trigonal MgPb2SSe2 (space group P3m1, trigonal) by TASK -> hole mass (harmonic mean over directions) 0.252 m_e
cubic zirconium gallium nitride Zr4GaN3 (space group Pm-3m, cubic) by HSE06 -> lowest optical phonon at the zone centre (negative if imaginary) 116.6 cm⁻¹
rhombohedral AuGeAs (space group R3m, rhombohedral) by r²SCAN -> formation energy -0.04 eV/atom
hexagonal Ti2Al intermetallic (space group P-62m, hexagonal) by PET-MAD-S 1.6 (machine-learned potential) -> lowest optical phonon at the zone centre (negative if imaginary) 128.7 cm⁻¹
rhombohedral tin iridium fluoride SnIrF6 (space group R-3, rhombohedral) by HSE06 (remark: doubtful: it relaxed to a cell whose proportions differ from the given one's by over 8%) -> formation energy -1.83 eV/atom
rhombohedral PbGeSeTe (space group R3m, rhombohedral) by PET-MAD-S 1.6 (machine-learned potential) (remark: without LO-TO splitting) -> highest zone-center phonon 162 cm-1
tetragonal zinc tin phosphide ZnSnP2 (space group P-4m2, tetragonal), -2% (001) biaxial strain by vdW-DF3-opt1 -> volume 21.9 Å³/atom
tetragonal yttrium indium nitride YInN2 (space group I-42d, tetragonal) by PBEsol -> shear modulus (Hill average) 33.33 GPa, Young's modulus (Hill average) 91.81 GPa, elastic constant C11 146.8 GPa, elastic constant C12 111.3 GPa, elastic constant C13 114.0 GPa
ilmenite MgTiO3 by DD-r²SCANH -> calculated band gap 5.96 eV [expt.: band gap = 3.7 eV (geikielite)]
tetragonal Si5C (space group I-4m2, tetragonal) by GFN1-xTB (tight binding) -> volume 17.9 Å³/atom
TaHfW3 (space group I4mm) by HSE06 -> calculated band gap 0.00 eV
trigonal In3Al3NP5 (space group P3m1, trigonal), +1.5% [1-100] uniaxial strain, lateral dimensions fixed by r²SCANh -> energy relative to the unstrained cell 2.357 meV/atom, uniaxial stress, positive in tension 2.314 GPa
rhombohedral YLiAu4 intermetallic (space group R3m, rhombohedral) by PET-MAD-S 1.6 (machine-learned potential) -> formation energy -0.64 eV/atom
tetragonal titanium gold nickel boride Ti2Au4Ni2B (space group I4/mmm, tetragonal) by PBEsol -> magnetic moment 0.15 μB/atom
CoAsO4 (space group C2/m), +2.4% biaxial strain in the (100) plane by MACE-MPA-0+D3(BJ) (machine-learned potential) -> energy relative to the unstrained cell 13.94 meV/atom, mean in-plane stress, positive in tension 8.411 GPa
cubic ScZrRuIr intermetallic (space group F-43m, cubic) by HSE06 (remark: doubtful) -> mean Fermi velocity 4.342 10⁵ m/s
SnZrI6 (space group R-3) by PET-OMAD-S (machine-learned potential) -> volume 38.4 Å³/atom
RhCuAl6 (space group Cmmm) by PBEsol -> volume 14.8 Å³/atom
Hf2Zr3N4 (space group P-3m1) by r²SCAN -> lattice constant a 3.229 Å, lattice constant c 13.19 Å, density 9.572 g/cm³, mean distance to the nearest neighbour 2.271 Å
rhombohedral Al6BSb7 (space group R3m, rhombohedral) by PET-OMat-S (machine-learned potential) -> bulk modulus 52 GPa
tetragonal CaCu2SiO4 (space group I-42m, tetragonal) by PBEsol -> lowest optical phonon at the zone centre (negative if imaginary) -42.94 cm⁻¹
Ti2Sn3S7Se3 (space group P3m1) by r²SCAN+D3(BJ) (remark: without LO-TO splitting) -> highest zone-center phonon 372 cm-1
scrutinyite-type SnO2 by BLYP -> lowest optical phonon at the zone centre (negative if imaginary) 134.5 cm⁻¹
Al2BAs3 (space group P3m1) by r²SCAN -> volume 19.9 Å³/atom
cubic calcium gallium hydride CaGaH5 (space group F-43m, cubic) by PET-OMAD-S+D3(BJ) (machine-learned potential) -> formation energy -0.19 eV/atom
triclinic BaSrN2Cl (space group P-1, triclinic) by PBEsol -> longitudinal speed of sound in a polycrystal 4.030 km/s, transverse speed of sound in a polycrystal 2.172 km/s, elastic Debye temperature 262.2 K
monoclinic potassium indium sulfide KInS (space group P21/m, monoclinic) by PBEsol -> lowest optical phonon at the zone centre (negative if imaginary) 52.83 cm⁻¹
rock-salt AlN, -2.4% (001) biaxial strain by mBEEF -> volume 7.9 Å³/atom [expt.: unstrained AlN (P63mc): volume = 10.43 Å³/atom (diffraction)]
tetragonal potassium aluminum fluoride K2AlF5 (space group P4/mmm, tetragonal) by LDA -> formation energy -3.46 eV/atom
IrNi4Zn5 (space group P4/mmm) by LAK (remark: doubtful: it includes the strain energy of another functional's geometry) -> formation energy -0.18 eV/atom
rhombohedral bismuth oxide Bi2O3 (space group R-3c, rhombohedral) by PBEsol -> formation energy -1.22 eV/atom [expt.: Bi2O3 (P21/c): formation enthalpy = -138 kcal/mol, or -1.2 eV/atom (298 K)]
tetragonal indium aluminum arsenide In3Al2As5 (space group I-4m2, tetragonal), using the In3Al2P5 cell parameters by r²SCAN -> mean distance to the nearest neighbour 2.466 Å, mean distance from the As site to its 4 nearest neighbours 2.484 Å